## ordered GeS0.25Se0.25Te0.5 (space group #12)
DFT-PBE results
unit-cell parameter a: 13.51 angstrom
length of lattice vector b: 4.094 angstrom
c-axis length: 7.089 angstrom
ρ: 5.648 g cm⁻³
average nearest-neighbor distance ⟨d<sub>NN</sub>⟩: 2.832 angstrom
β (conventional cell): 100.1 °

## Fe<sub>3</sub>SSe<sub>2</sub> (space group P-6m2)
DFT-PBE results
unit-cell parameter a: 3.713 angstrom
c-axis length: 15.29 angstrom
ρ: 6.504 g cm⁻³
average nearest-neighbor distance ⟨d<sub>NN</sub>⟩: 2.428 angstrom
shortest S–X distance (X in the first shell): 2.402 angstrom
maximum first-shell bond length around sulfur: 2.483 angstrom

## θ-Al<sub>2</sub>O<sub>3</sub> (space group C2/m), +0.8% uniaxial strain along [010]
DFT (LDA) results
unit-cell parameter a: 11.67 angstrom
length of lattice vector b: 2.923 angstrom
c-axis length: 5.600 angstrom
ρ: 3.657 g cm⁻³
average nearest-neighbor distance ⟨d<sub>NN</sub>⟩: 1.780 angstrom
shortest O–X distance (X in the first shell): 1.752 angstrom
expt.: Al2O3 (C2/m): a = 11.86, c = 5.63 Å (powder, X-ray diffraction, on the paper's own axes); unstrained Al2O3 (θ, C2/m): density = 3600 kg/m³ (approximate value)

## Ni<sub>2</sub>Pd<sub>2</sub>GeSi<sub>3</sub> (space group Pm), -1.5% biaxial strain in the (001) plane
DFT-PBEsol results
unit-cell parameter a: 5.320 angstrom
length of lattice vector b: 3.369 angstrom
c-axis length: 5.994 angstrom
ρ: 7.529 g cm⁻³
average nearest-neighbor distance ⟨d<sub>NN</sub>⟩: 2.344 angstrom
shortest Pd–X distance (X in the first shell): 2.320 angstrom

## SrV2As2O10 (space group Fdd2)
PBE+U results
unit-cell parameter a: 12.14 angstrom
length of lattice vector b: 16.96 angstrom
c-axis length: 7.581 angstrom

## ZnSnO2 (space group Pmm2), at 2 GPa
PBE+D3(BJ) results
unit-cell parameter a: 5.490 angstrom
length of lattice vector b: 5.510 angstrom
c-axis length: 8.095 angstrom
ρ: 5.861 g cm⁻³
average nearest-neighbor distance ⟨d<sub>NN</sub>⟩: 2.066 angstrom
shortest Sn–X distance (X in the first shell): 2.219 angstrom

## alpha-CsCl (space group Pm-3m), +0.5% biaxial strain in the (111) plane
DFT-PBEsol results
unit-cell parameter a: 4.071 angstrom
ρ: 4.144 g cm⁻³
average nearest-neighbor distance ⟨d<sub>NN</sub>⟩: 3.504 angstrom
shortest Cl–X distance (X in the first shell): 3.504 angstrom
maximum first-shell bond length around chlorine: 3.533 angstrom
relative change in the (111) interplanar spacing: -0.402 %
expt.: unstrained CsCl (Pm-3m): density = 4 g/cm³; unstrained CsCl (cubic CsCl type, Pm-3m): a = 4.12 Å (quoted experimental value)

## NbMoC2 (space group Pmm2), +0.5% biaxial strain in the (001) plane
DFT (r2SCAN) results
unit-cell parameter a: 2.861 angstrom
length of lattice vector b: 2.999 angstrom
c-axis length: 5.145 angstrom
ρ: 8.008 g cm⁻³
average nearest-neighbor distance ⟨d<sub>NN</sub>⟩: 2.217 angstrom
shortest C–X distance (X in the first shell): 2.191 angstrom

## HfZrN (space group Cmmm), +1% uniaxial strain along [010]
DFT (r2SCAN) results
unit-cell parameter a: 7.510 angstrom
length of lattice vector b: 7.744 angstrom
c-axis length: 3.269 angstrom
ρ: 9.914 g cm⁻³
average nearest-neighbor distance ⟨d<sub>NN</sub>⟩: 2.244 angstrom
shortest N–X distance (X in the first shell): 2.226 angstrom

## CeCuSnH (space group P-3m1)
DFT-PBE results
unit-cell parameter a: 4.388 angstrom
c-axis length: 8.597 angstrom
ρ: 7.491 g cm⁻³
average nearest-neighbor distance ⟨d<sub>NN</sub>⟩: 2.192 angstrom

## RuTiSr<sub>3</sub>O<sub>7</sub> (space group I4mm), -1.5% biaxial strain in the (110) plane
DFT-PBEsol results
unit-cell parameter a: 3.862 angstrom
c-axis length: 20.07 angstrom
ρ: 5.811 g cm⁻³
average nearest-neighbor distance ⟨d<sub>NN</sub>⟩: 2.078 angstrom
shortest O–X distance (X in the first shell): 1.931 angstrom
maximum first-shell bond length around oxygen: 2.011 angstrom

## SnTi<sub>2</sub>SiO<sub>8</sub> (space group Pmmm)
DFT (r2SCAN) results
unit-cell parameter a: 2.944 angstrom
length of lattice vector b: 6.444 angstrom
c-axis length: 6.505 angstrom
ρ: 4.984 g cm⁻³
average nearest-neighbor distance ⟨d<sub>NN</sub>⟩: 1.902 angstrom
shortest O–X distance (X in the first shell): 1.873 angstrom